First-principles data

1. K2Te (space group Fm-3m), at 4 GPa: r²SCAN+D3(BJ) V/N 37.1 Å³/atom [expt.: K2Te (Fm-3m) at ambient pressure: volume 46.50 Å³/atom (diffraction)]
2. Nb₃TiO₈ (space group Cmmm, no. 65), uniaxial [010] strain of -3%: r²SCAN V/N 11.3 Å³/atom
3. Pb₃SnO (space group Pm3̄m, no. 221): r²SCAN+rVV10 V/N 25.2 Å³/atom
4. TaV₃Si₃Ge (space group Pm, no. 6): PET-MAD-S 1.6 (machine-learned potential) (remark: doubtful: it relaxed to a cell whose proportions differ from the given one's by over 8%) V/N 13.9 Å³/atom
5. PtNiTe₂ (space group P3̄m1, no. 164), uniaxial [11̄00] strain of -0.75%: PET-OMat-S (machine-learned potential) V/N 20.3 Å³/atom
6. ordered Ga₀.₅Al₀.₅As₀.₅Sb₀.₅ (space group I2₁2₁2₁, no. 24): r²SCAN V/N 25.8 Å³/atom
7. MgSnN₂ (magnesium tin nitride) (space group Ima2, no. 46): GGA-PBE V/N 17.4 Å³/atom
8. W4SSe7 (space group P3m1), -1% uniaxial strain along [11-20]: PBE+D3(BJ) V/N 19.4 Å³/atom
9. ordered TaPtS₀.₅Se₃.₅ (space group Pm, no. 6), biaxially strained by +1.5% in the (001) plane: PBE+D3(BJ) V/N 20.9 Å³/atom
10. RhPd (space group R3̄m, no. 166), biaxially strained by +2.25% in the (0001) plane: GGA-PBEsol V/N 14.5 Å³/atom
11. ordered MoS₀.₅Se₀.₅Te (space group P3m1, no. 156): DFT-LDA V/N 20.8 Å³/atom
12. α-cesium chloride (space group Pm3̄m, no. 221), biaxially strained by +1.5% in the (111) plane: GGA-PBEsol V/N 34.4 Å³/atom [expt.: unstrained CsCl (Pm-3m): volume 35.04 Å³/atom (diffraction)]
13. ordered Cd₀.₇₅Mg₀.₂₅Se₀.₇₅Te₀.₂₅ (space group P3m1, no. 156), uniaxial [112̄0] strain of +1.5%: GGA-PBEsol V/N 29.5 Å³/atom
14. PtS₂ (platinum disulfide) (space group P3̄m1, no. 164): DFT-LDA V/N 16.6 Å³/atom [expt.: volume 18.26 Å³/atom (diffraction)]
15. ZrTe2 (space group P-3m1): DFT-LDA V/N 27.7 Å³/atom
16. VNbO₄ (space group Cmmm, no. 65), uniaxial [100] strain of -1.5%: GGA-PBEsol V/N 10.7 Å³/atom
17. ordered Al₀.₂₅In₀.₅Ga₀.₂₅N (space group Cm, no. 8): PET-MAD-S 1.6+D3(BJ) (machine-learned potential) V/N 13.0 Å³/atom
18. Sb₂CuSn (space group Fm3̄m, no. 225): GGA-PBE V/N 24.6 Å³/atom
19. Zn2SSe (space group R-3m): GGA-PBEsol V/N 17.0 Å³/atom
20. BSc₂N₃ (space group P3m1, no. 156): MACE-MPA-0 (machine-learned potential) V/N 11.7 Å³/atom
21. Mg₂GeTiO₆ (space group P4/mmm, no. 123): MACE-MPA-0 (machine-learned potential) V/N 10.8 Å³/atom
22. Zr₄C₃N (space group Pm3̄m, no. 221): PET-OMat-S (machine-learned potential) V/N 12.8 Å³/atom
23. Mo (space group Im-3m), at 10 GPa: MACE-MPA-0 (machine-learned potential) V/N 15.2 Å³/atom [expt.: Mo (Im-3m) at ambient pressure: volume 15.58 Å³/atom (diffraction)]
24. ZrVTa2Si2 (space group Amm2), at 6 GPa: r²SCAN V/N 15.7 Å³/atom